Computed values

Compound  Space group  System  Method  Remark  Heat of formation [eV per atom]  experiment
SnSi3C2Ge2  R3m  -  DFT (PBEsol)  -  0.4  -
orthorhombic NiCuZn₂  No. 47  -  DFT (PBEsol)  -  -0.2  -
LiLa2TaO6  P21/c  -  SevenNet-l3i5 (machine-learned potential)  -  -3.1  -
rhombohedral Al4C3  R-3m  -  DFT (r2SCAN)  doubtful: it includes the strain energy of another functional's geometry  -0.3  formation enthalpy -208 kJ/mol (trigonal, 298.15 K)
trigonal Zn₂SSe  No. 156  -  DFT (LDA)  doubtful: it includes the strain energy of another functional's geometry  -0.8  -
B2 ScAg  -  -  DFT (LDA)  doubtful: it includes the strain energy of another functional's geometry  -0.3  formation enthalpy -52.5 kJ/mol
AlB₃N₄  -  2D sheet  PBE+D3  -  -0.9  -
monoclinic Mg₅In₂  No. 12  -  DFT (LDA)  doubtful: it includes the strain energy of another functional's geometry  -0.1  -
monoclinic BaPbTiSnO₆  No. 6  -  DFT (PBEsol)  -  -2.3  -
tetragonal SrCaTiSnO₆  No. 82  -  MACE-MPA-0 (machine-learned potential)  -  -2.8  -
rhombohedral Zr₂IrAuSn₂  No. 160  -  DFT (PBE)  doubtful: it includes the strain energy of another functional's geometry  -0.7  -
monoclinic InGa₂N₃  No. 8  -  DFT (PBEsol)  doubtful: it includes the strain energy of another functional's geometry  -0.3  -
rhombohedral CdHgSeTe  No. 160  -  DFT (PBEsol)  -  -0.3  -
tetragonal YNi₂Si₂  No. 139  -  PW91  doubtful: it includes the strain energy of another functional's geometry  -0.9  -
cubic Cs₂CaHgF₆  No. 225  -  DFT (PBE)  -  -2.7  -
tetragonal HfGe₂TiO₈  No. 82  -  DFT (LDA)  -  -2.8  -
tetragonal CuSnO₂  No. 99  -  r2SCAN+D3(BJ)  doubtful: it includes the strain energy of another functional's geometry  -0.9  -
Hf2ZrS2Se4  Cm  -  rev-vdW-DF2  doubtful: it includes the strain energy of another functional's geometry  -1.5  -
orthorhombic YSc₂N₃  No. 71  -  MACE-MPA-0+D3(BJ) (machine-learned potential)  -  -2.0  -
orthorhombic PtNiGe  No. 59  -  DFT (PBEsol)  -  -0.3  -
rhombohedral RuIr  No. 166  -  DFT (PBEsol)  doubtful: it includes the strain energy of another functional's geometry  0.0  -
Sn₂SiGeS₈  -  2D sheet  PBEsol+D3(BJ)  -  -0.5  -
orthorhombic Ba₃Ca₃Hg₄  No. 38  -  DFT (PBE)  doubtful: it relaxed to a cell whose proportions differ from the given one's by over 8%  -0.5  -
cubic InSn₃  No. 225  -  DFT (PBEsol)  doubtful: the k-mesh, or the interpolation on it, may be too coarse  0.0  -